## Y11ScIn12S36 in Pm
HSE06+D3 results
calculated bandgap: 3.0 eV

## BaCuScS3 in Cmcm
an optimally tuned hybrid with spin-orbit coupling results
calculated bandgap: 2.2 eV
experimental value: band gap = 2.06 eV (powder, diffuse reflection spectroscopy)

## Bi₃SbTe₆ in R3m
HSE06 with spin-orbit coupling results
calculated bandgap: 0.1 eV

## In₅P₃S₃ in Cm
G0W0 with spin-orbit coupling results
calculated bandgap: 1.9 eV

## B₆F₂O₁₁Sr₃ in P2₁
an optimally tuned hybrid with spin-orbit coupling results
calculated bandgap: 9.2 eV

## Al₂CuLiMg₂₈O₃₂ in Cmmm
r2SCANh results
calculated bandgap: 3.0 eV

## As₂SeTe₂ in R3̄m
HSE06 results
calculated bandgap: 0.8 eV
experimental value: As2SeTe2 (amorphous): optical gap = 0.83 eV (298 K, glass; edge at 15% transmission, 0.178 cm thick (absorption about 8 cm-1), optical transmission)

## Ag₈Al₈PoS₁₅ in C2
G0W0 with spin-orbit coupling results
calculated bandgap: 2.5 eV

## Sb3AsTe6 in P21/m
HSE06+D3 results
calculated bandgap: 0.3 eV

## As₁₂Ge₇Mg₈P₄Pb in P1
r2SCANh results
calculated bandgap: 1.6 eV

## KCu2S3 in P21/c
HSEsol results
calculated bandgap: 1.9 eV

## lutetium bismuth telluride LuBiTe₃ in R3̄m
HSE06 results
calculated bandgap: 1.4 eV

## GeO₈₈Sr₇Ta₃₂ in P312
HSE06 results
calculated bandgap: 4.4 eV

## In₂₀La₁₂O₄₇Te in P1
HSE06 results
calculated bandgap: 2.3 eV

## hafnium ruthenium tin arsenide Hf₃Ru₃SnAs₂ in P6̄2m
r2SCAN results
calculated bandgap: 0.0 eV

## calcium vanadium nitride Ca₃VN₃ in Cmcm
GW (G0W0 from r2SCAN) results
calculated bandgap: 1.7 eV

## iron cobalt germanide FeCo₂Ge₂ in Pmma
r2SCAN results
calculated bandgap: 0.0 eV

## MnO₆RbWY in P2₁
r2SCAN+U results
calculated bandgap: 2.6 eV

## O₈PoSe₇Zr₈ in R3
r2SCANh results
calculated bandgap: 2.6 eV

## Hg16Cd16O31Te in Cm
r2SCAN results
calculated bandgap: 0.7 eV

## O₁₅Pb₁₆Te in Cm
HSE06+D3 results
calculated bandgap: 2.2 eV

## Ge2Te3 in P-31m
HSE06 results
calculated bandgap: 0.9 eV

## platinum gallium selenide PtGaSe in Pca2₁
HSE06 results
calculated bandgap: 0.0 eV

## CrCu₁₆S₃₂Sn₈Zn₇ in C2
HSE06 results
calculated bandgap: 1.1 eV